compound & symmetry & system & method & remark & result & expt. \\
\hline
tetragonal Ti$_3$Ru$_2$Zn & P4/mmm & - & PBEsol & - & elastic constant C$_{44}$ 94.44 GPa; Poisson's ratio (Hill) 0.287; longitudinal wave speed c$_L$ in a polycrystal 6.256 km s⁻¹; S-wave velocity of the polycrystalline material 3.418 km s⁻¹; θ$_D$ from the mean sound velocity 466.7 K & - \\
rhombohedral Zn$_2$SnSiO$_6$ & R3 & - & SevenNet-l3i5+D3(BJ) (machine-learned potential) & - & elastic constant C$_{44}$ 94.30 GPa; Poisson's ratio (Hill) 0.297; longitudinal wave speed c$_L$ in a polycrystal 7.363 km s⁻¹; S-wave velocity of the polycrystalline material 3.956 km s⁻¹; θ$_D$ from the mean sound velocity 610.1 K & - \\
TiZr5C3 & R3 & - & SevenNet-0 (machine-learned potential) & - & elastic constant C$_{44}$ 32.09 GPa; Poisson's ratio (Hill) 0.327 & - \\
rhombohedral Cd$_2$Zn$_3$S$_3$Se$_2$ & R3m & - & PET-OMat-S (machine-learned potential) & - & elastic constant C$_{44}$ 20.01 GPa; Poisson's ratio (Hill) 0.319; longitudinal wave speed c$_L$ in a polycrystal 4.274 km s⁻¹; S-wave velocity of the polycrystalline material 2.205 km s⁻¹; θ$_D$ from the mean sound velocity 255.3 K & - \\
Pd2AgZn & P4/mmm & - & PET-OMat-S (machine-learned potential) & - & elastic constant C$_{44}$ 71.47 GPa; Poisson's ratio (Hill) 0.360; longitudinal wave speed c$_L$ in a polycrystal 4.139 km s⁻¹; S-wave velocity of the polycrystalline material 1.935 km s⁻¹; θ$_D$ from the mean sound velocity 260.1 K & - \\
hexagonal Hf$_3$Si$_5$ & P$\bar{6}$2m & - & MACE-MPA-0 (machine-learned potential) & - & elastic constant C$_{44}$ 92.30 GPa; Poisson's ratio (Hill) 0.306; longitudinal wave speed c$_L$ in a polycrystal 4.988 km s⁻¹; S-wave velocity of the polycrystalline material 2.637 km s⁻¹; θ$_D$ from the mean sound velocity 344.1 K & - \\
HfRh2Pt & P4/mmm & - & MACE-MPA-0 (machine-learned potential) & - & elastic constant C$_{44}$ 147.9 GPa; Poisson's ratio (Hill) 0.285; longitudinal wave speed c$_L$ in a polycrystal 4.938 km s⁻¹; S-wave velocity of the polycrystalline material 2.709 km s⁻¹; θ$_D$ from the mean sound velocity 358.6 K & - \\
tetragonal Cd$_2$SnSiBi$_4$ & I$\bar{4}$2m & - & MACE-MPA-0 (machine-learned potential) & - & elastic constant C$_{44}$ 8.12 GPa; Poisson's ratio (Hill) 0.410; longitudinal wave speed c$_L$ in a polycrystal 2.340 km s⁻¹; S-wave velocity of the polycrystalline material 0.915 km s⁻¹; θ$_D$ from the mean sound velocity 92.67 K & - \\
rhombohedral Na$_3$InCl$_6$ & R$\bar{3}$ & - & PET-OMAD-S (machine-learned potential) & - & elastic constant C$_{44}$ 11.35 GPa; Poisson's ratio (Hill) 0.303; longitudinal wave speed c$_L$ in a polycrystal 3.661 km s⁻¹; S-wave velocity of the polycrystalline material 1.946 km s⁻¹; θ$_D$ from the mean sound velocity 220.6 K & - \\
trigonal Mg$_3$Cd$_5$S$_5$Te$_3$ & P3m1 & - & PBEsol & - & elastic constant C$_{44}$ 11.87 GPa; Poisson's ratio (Hill) 0.368; longitudinal wave speed c$_L$ in a polycrystal 3.897 km s⁻¹; S-wave velocity of the polycrystalline material 1.781 km s⁻¹; θ$_D$ from the mean sound velocity 198.4 K & - \\
cubic KNa$_2$P & Fm$\bar{3}$m & - & PBEsol & - & elastic constant C$_{44}$ 17.30 GPa; Poisson's ratio (Hill) 0.251; longitudinal wave speed c$_L$ in a polycrystal 4.657 km s⁻¹; S-wave velocity of the polycrystalline material 2.687 km s⁻¹; θ$_D$ from the mean sound velocity 312.7 K & - \\
Fe & Fm-3m & at 7.5 GPa & r2SCAN & doubtful & elastic constant C$_{44}$ 289.3 GPa; Poisson's ratio (Hill) 0.261; longitudinal wave speed c$_L$ in a polycrystal 8.014 km s⁻¹; S-wave velocity of the polycrystalline material 4.555 km s⁻¹; θ$_D$ from the mean sound velocity 706.6 K & Fe (Im-3m) at ambient pressure: longitudinal speed of sound = 5.85 km/s (plate (bulk) velocity), transverse speed of sound = 3.24 km/s (polycrystal, 295 K), Debye temperature = 467 K (bulk Fe, approximate value); Fe (bcc, Im-3m) at ambient pressure: Poisson's ratio = 0.291 \\